When defect chalcopyrite In2Te4Zn is calculated with r²SCAN, the net moment is 0.00 μB per atom. We ran r²SCAN on MoBe3B2 (space group P6/mmm) and found that its volume is 8.1 Å³ per atom. We ran HSE on C2Li2MgN4 (space group #164) and found that its volume is 10.6 Å³ per atom. We ran r²SCAN on H2IrY2 (space group #139) and found that its volume is 14.9 Å³ per atom. We ran r²SCAN on BaAl2Si2 (space group I4/mmm) and found that its resistivity at 300 K is 34.3 μΩ cm. We ran r2SCAN+rVV10 on elpasolite CoF6K2Na and found that its density is 3.49 g/cm³ and its cohesive energy is 4.16 eV/atom. We ran r2SCAN+rVV10 on KF5 (space group Imm2) and found that its density is 2.48 g/cm³, its energy above competing phases is 56 meV/atom and its cohesive energy is 1.94 eV/atom. We ran GGA-PBEsol on Ir2LuY (space group #225) and found that its energy of formation is -0.80 eV per atom. We ran r2SCAN+rVV10 on LiO3P (space group #9) and found that its lowest optical vibration at Γ is 102 cm⁻¹ and its highest vibration at Γ, with the longitudinal shift is 1346 cm⁻¹. When B2O12Rb3Ta3 (space group #189) is calculated with r²SCAN, the bulk modulus is 172 GPa. When K2O7Si2Sn2 (space group #164) is calculated with HSE, the computed band gap is 3.18 eV. When GeLi (space group #123) (compare: structure) is calculated with GGA-PBEsol, the volume in PBEsol is 15.27 Å³ per atom and the formation energy in PBEsol is -0.305 eV per atom. Experimentally, GeLi (I41/a) has a volume of 17.23 Å³/atom (293 K, diffraction). We ran HSE on O3P2 (space group #43) and found that its computed band gap is 5.53 eV. When CaF6Hf (space group #225) is calculated with r2SCAN, of the electrons alone, the refractive index is 1.370 and the birefringence is 0.000. We ran r2SCAN+rVV10 on Cs2NiSe4 (space group C2/m) and found that its energy of formation is -0.83 eV per atom. We ran r2SCAN, of the electrons alone, at long wavelengths on KMo2O8Sc (space group #164) and found that its refractive index is 1.768 and its birefringence is 0.075. When BrCuSe2Si (space group #31) is calculated with r2SCAN+D4 (remark: or more), the hole mass in the heaviest direction is 50 mₑ. When Bi2MoZr6 (space group #189) is calculated with r²SCAN, the net moment is 0.00 μB per atom. We ran r²SCAN on LiS2Y (space group #141) and found that its electronic permittivity by r2SCAN is 5.44. We ran HSE on Li4Mg2N2O (space group #156) and found that its computed band gap is 2.15 eV. When CCa2F2N2 (space group #12) is calculated with HSE (remark: without LO-TO splitting), the top optical phonon is 2090 cm⁻¹. When CsH2PO4 (space group P21) is calculated with r2SCAN+rVV10, the change of the mean refractive index with pressure is 18.90 10⁻³ per GPa, the largest stress-optic coefficient is 7.5 per TPa, the largest acousto-optic figure of merit for longitudinal sound is 12.18 10⁻¹⁵ s³/kg and the largest Brillouin figure n⁷p²/ρv is 163.9 10⁻⁹ m² s/kg. We ran HSE on FeO3Sr2 (space group #71) and found that its computed band gap is 2.36 eV. We ran r²SCAN on Ge5Ru3Y2 (space group #72) and found that its density is 8.00 g/cm³, its energy above competing phases is -38 meV/atom, its cohesive energy is 5.33 eV/atom and its states at Fermi level is 0.15 per eV per atom.